Computed values

r2SCAN gives FeAl [P4/mmm] a maximum local moment m_max of 2.46 μ_B, a saturation magnetisation μ_0M_s of 0.00 T, an unsigned degree of spin polarisation at EF of 0.00 % and an E(lowest non-FM order) − E(FM) of -111 meV per magnetic atom. In the lab, FeAl (Pm-3m) shows an ordered moment of 0 μB (for Fe).
r2SCAN+U gives V5O12 [P21/c] (remark: the magnetic order is undecided) a maximum local moment m_max of 0.69 μ_B, a saturation magnetisation μ_0M_s of 0.05 T and an E(lowest non-FM order) − E(FM) of 0.0 meV per magnetic atom.
r2SCAN predicts that Mn2Fe3Ge [P2/c] has a maximum local moment m_max of 3.01 μ_B, a saturation magnetisation μ_0M_s of 0.00 T, an unsigned degree of spin polarisation at EF of 0.00 % and an E(lowest non-FM order) − E(FM) of -61 meV per magnetic atom.
r2SCAN+U gives CuZnW2O8 [P-1] (remark: the magnetic order is undecided) a maximum local moment m_max of 0.70 μ_B, a saturation magnetisation μ_0M_s of 0.09 T and an E(lowest non-FM order) − E(FM) of -1 meV per magnetic atom.
r2SCAN+U predicts that CrOF3 [P41] has a maximum local moment m_max of 0.89 μ_B, a saturation magnetisation μ_0M_s of 0.20 T and an E(lowest non-FM order) − E(FM) of 2 meV per magnetic atom.
r2SCAN+U predicts that SnV6O12 [R-3] (remark: the magnetic order is undecided) has a maximum local moment m_max of 1.36 μ_B, a saturation magnetisation μ_0M_s of 0.61 T, an unsigned degree of spin polarisation at EF of 100 % and an E(lowest non-FM order) − E(FM) of 1 meV per magnetic atom.
r2SCAN+U gives Al4V2O9 [P-3c1] a maximum local moment m_max of 1.53 μ_B, a saturation magnetisation μ_0M_s of 0.00 T and an E(lowest non-FM order) − E(FM) of -2 meV per magnetic atom.
r2SCAN predicts that La2TiN3 [Immm] has a maximum local moment m_max of 0.21 μ_B, a saturation magnetisation μ_0M_s of 0.00 T and an E(lowest non-FM order) − E(FM) of -17 meV per magnetic atom.
r2SCAN+U predicts that Mg14ZnMnO16 [P4/mmm] has a maximum local moment m_max of 4.15 μ_B, a saturation magnetisation μ_0M_s of 0.00 T and an E(lowest non-FM order) − E(FM) of -27 meV per magnetic atom.
r2SCAN gives BaLaZnRuO6 [P1] a maximum local moment m_max of 1.53 μ_B, a saturation magnetisation μ_0M_s of 0.00 T and an E(lowest non-FM order) − E(FM) of -22 meV per magnetic atom.
r2SCAN+U gives Cu9(PO4)8 [P-1] (remark: the magnetic order is undecided) a maximum local moment m_max of 0.74 μ_B, a saturation magnetisation μ_0M_s of 0.06 T and an E(lowest non-FM order) − E(FM) of 0.0 meV per magnetic atom.
r2SCAN gives Fe13Co3 [P4/mmm] a maximum local moment m_max of 2.84 μ_B, a saturation magnetisation μ_0M_s of 2.51 T, an unsigned degree of spin polarisation at EF of 48 % and an E(lowest non-FM order) − E(FM) of 197 meV per magnetic atom.